First-principles data

formula; space group; functional; remark; result; experimental value
Li4Tb3BiS8; R-3m; HSE06 hybrid DFT; 4f levels left out; calculated electronic band gap 2.77 eV; -
C3H6N10O; P2_1/c; r²SCAN+rVV10; -; average electron effective mass 9.30 m_e; -
(NH4)2VO(P2O7); P4bm; r²SCAN+U+rVV10; -; "mean Bader basin volume V_Bader of N 14.8 Å3; mean Bader basin volume V_Bader of H 2.5 Å3; mean Bader basin volume V_Bader of V 8.3 Å3; mean Bader basin volume V_Bader of P 2.9 Å3; mean Bader basin volume V_Bader of O 16.3 Å3"; -
MgNi2IrC; P4/mmm; r2SCAN meta-GGA; -; "imaginary part of the dielectric constant due to interband transitions at 3 eV 9.4; imaginary part of the dielectric constant due to interband transitions at 5 eV 6.2"; -
ScZrNi4In2; P-6m2; r2SCAN meta-GGA; -; "λ at the reflectance dip 600 nm; dip reflectivity R_dip 40 %"; -
VNi2P3; Pmc2_1; r2SCAN meta-GGA; -; volume 12.2 Å³/atom; -
CsK2Ga9; I-4m2; r2SCAN meta-GGA; -; volume 24.5 Å³/atom; -
Pd4BiSb; C2/m; r2SCAN meta-GGA; -; "average Bader charge of Pd -0.26 e; average Bader charge of Bi 0.54 e; average Bader charge of Sb 0.50 e"; -
RaSrGa4O8; Imm2; r2SCAN meta-GGA; -; "NN Ga–O separation 1.84 Å; NN Sr–O separation 2.53 Å; NN Ra–O separation 2.86 Å"; -
ThFe4Al8; I4/mmm; r2SCAN meta-GGA; -; "largest spin magnetic moment in an atom-centered sphere 2.13 μ_B; avg. spin splitting (VBM − 1 eV to VBM) 0.077 eV; avg. spin splitting (CBM to CBM + 1 eV) 0.12 eV; largest transport spin polarization 17 %; energy difference E_non-AM − EAM between the most stable non-altermagnetic and altermagnetic orders 2.8 meV per magnetic atom"; ordered moment = 1 μB (powder, for Fe, 1.5 K, neutron diffraction)
Ti2Pd3Au6; C2/m; r2SCAN meta-GGA; -; "number of 3d electrons per titanium atom in filled states 2.8; band center ε_3d − EF of occupied Ti states -2.41 eV; number of 4d electrons per palladium atom in filled states 9.4; band center ε_4d − EF of occupied Pd states -2.92 eV; number of 5d electrons per gold atom in filled states 9.6; band center ε_5d − EF of occupied Au states -4.90 eV"; -
Cu2O2F; I4/mmm; r2SCAN meta-GGA; -; "NN Cu–F separation 1.92 Å; NN Cu–O separation 1.94 Å"; -